HSE predicts that Ni₅SiAs (space group #123) (remark: without LO-TO splitting) has an ω_max(Γ) of 326 cm-1.
r²SCAN predicts that Sr₂SeH₂ (space group #139) (sheared by +2.25% between the [110] and [001] axes) (remark: without LO-TO splitting) has an ω_max(Γ) of 959 cm-1.
HSE gives Sb₂O₂Te (space group #139) a density of states N(E) averaged over approximately EF ± 0.2 eV of 0.050 states/eV per atom.
PET-OMAD-S+D3(BJ) (machine-learned potential) gives ZrTeS₄ (space group #12) a wavenumber of the lowest-lying optical phonon at the Brillouin zone centre (negative if imaginary) of 59.31 cm-1.
GGA-PBEsol gives AuCuBa₂ (space group #160) a Debye temperature from elastic constants of 116.5 K.
MS-B86bl predicts that ZrPd2Mg (space group Fm-3m) has a ΔHf of -0.74 eV per atom.
GGA-PBEsol gives AlIn₂ScN₄ (space group #65) a calculated direct band gap of 1.056 eV.
GGA-PBEsol gives CdCu₂SiO₄ (space group #12) a bulk modulus K of 147 GPa.
GGA-PBEsol gives MoGeO₂ (space group #166) (uniaxial [11-20] strain of -3%) (remark: doubtful) an E(ε) − E(0) of 7.691 meV per atom.
DFT-LDA predicts that Ga₂AsBi (space group #122) has a ΔHf of -0.14 eV per atom.
GGA-PBEsol predicts that IrSbP (space group #14) ((001)-plane biaxial strain: +1.5%) has an E(ε) − E(0) of 9.414 meV per atom and a mean in-plane stress (negative in compression) of 5.335 GPa.
vdW-DF3-opt1 gives CuCo₂Nb (space group #71) a volume per atom of 12.1 Å³ per atom.
MACE-MPA-0 (machine-learned potential) predicts that ZnLiRbO₂ (space group #12) has a Voigt–Reuss–Hill shear modulus of 18.43 GPa, a Young's modulus (Voigt–Reuss–Hill average) of 49.01 GPa, a Poisson's ratio (Hill) of 0.329, a longitudinal sound speed in the polycrystalline material of 4.076 km/s, a transverse wave speed cT in a polycrystalline solid of 2.056 km/s and a Debye temperature from elastic constants of 281.8 K.
PET-MAD-S 1.6 (machine-learned potential) predicts that Cd₃Se₂Te (space group #44) has a volume per atom of 30.9 Å³ per atom.
r²SCAN gives Ca3Al2O6 (space group I4/mmm) an average electron effective mass of 0.61 mₑ.
TASK predicts that Sc7GaN8 (space group I4/mmm) has an average electron effective mass of 0.29 mₑ.
PET-OMat-S (machine-learned potential) gives Y4Fe4B3C (space group I4mm) (remark: doubtful: it relaxed to a cell whose proportions differ from the given one's by over 8%) a transverse wave speed cT in a polycrystalline solid of 3.009 km/s and a Debye temperature from elastic constants of 393.0 K.
TM predicts that Sn₂GeSi₅ (space group #111) has a hole effective mass (harmonic mean over directions) of 0.169 mₑ.
r²SCAN gives NiPt₂Ti (space group #123) (remark: without LO-TO splitting) an ω_max(Γ) of 214 cm-1.
Experimentally, GaAs (F-43m) has a band gap of 1.43 eV (bulk). SCAN0 predicts that wurtzite GaAs (space group P63mc) has a calculated direct band gap of 2.076 eV.
In experiments on Rh (Fm-3m), the Young's modulus is 372 GPa (298 K). In experiments on Rh (fcc, Fm-3m), the shear modulus is 150 GPa (293 K). r²SCAN predicts that hcp Rh (space group #194) has a density of states N(E) averaged over approximately EF ± 0.2 eV of 1.621 states/eV per atom, a mean magnitude of the group velocity on the Fermi surface of 4.164 10⁵ m/s, a Voigt–Reuss–Hill shear modulus of 109.0 GPa, a Young's modulus (Voigt–Reuss–Hill average) of 289.4 GPa, a second-order elastic constant C11 of 458.8 GPa and a second-order elastic constant C12 of 176.2 GPa.
In the lab, CuInSe2 (I-42d) shows a volume of 24.26 Å³/atom (diffraction). optB88-vdW predicts that CuInSe2 (space group P3m1) has a volume per atom of 25.4 Å³ per atom.
DFT-LDA gives Sn2Ge3 (space group R3m) (remark: doubtful: it includes the strain energy of another functional's geometry) a ΔHf of 0.04 eV per atom.
r²SCAN+D3(BJ)-ATM predicts that Sn2SiS3Se3 (space group P3m1) has a wavenumber of the lowest-lying optical phonon at the Brillouin zone centre (negative if imaginary) of 18.19 cm-1.
r²SCAN+SOC gives CaZn2SnSi (space group I-4m2) a density of states N(E) averaged over approximately EF ± 0.2 eV of 0.154 states/eV per atom.
HSE predicts that AuSr₂As (space group #225) (keeping the Ba₂AuAs lattice) has a wavenumber of the lowest-lying optical phonon at the Brillouin zone centre (negative if imaginary) of 43.54 cm-1.
Experimentally, SiC (phase not stated) has a band gap of 2.86 eV (298 K, one of two polymorphs). LC-ωPBE predicts that SiC (space group #44) has a calculated energy gap of 6.36 eV.
r²SCAN+SOC predicts that NaTbO2 (space group I41/amd) has a largest local magnetic moment (spin contribution) of 5.769 μB and a largest single-atom μ_orb (magnitude) of 0.368 μB.
r²SCAN gives Zr₃C (space group #167) a density of states N(E) averaged over approximately EF ± 0.2 eV of 0.821 states/eV per atom.
r²SCAN predicts that BiSbO4 (space group I41/a) (on the lattice of BiVO4) has a calculated energy gap of 2.91 eV.
r²SCAN gives rhombohedral GeTe (sheared by +1.8% between the [11-20] and [1-100] axes) an E(ε) − E(0) of 1.029 meV per atom and a shearing stress of 0.642 GPa.
rVV10 gives Fe5Ir (space group C2/m) a density of states N(E) averaged over approximately EF ± 0.2 eV of 0.959 states/eV per atom, a spin polarization ratio near the Fermi energy of 10.96 % and a largest local magnetic moment (spin contribution) of 2.417 μB.